Computed values

Experiment gives unstrained FeBaO3 (cubic perovskite, Pm-3m) a saturation moment per atom of 0.7 μB (powder, in a saturating field, magnetisation). FeBaO3 (Pm-3m, No. 221) ([001], [110] shear strain component = +0.75%) was studied in HSE06 hybrid DFT, where its net spin moment equals 0.80 μB per atom.
Within DFT (PBE), MgCo4Ni2Si6 (Cmmm) is found to have a net spin moment of 0.05 μB per atom.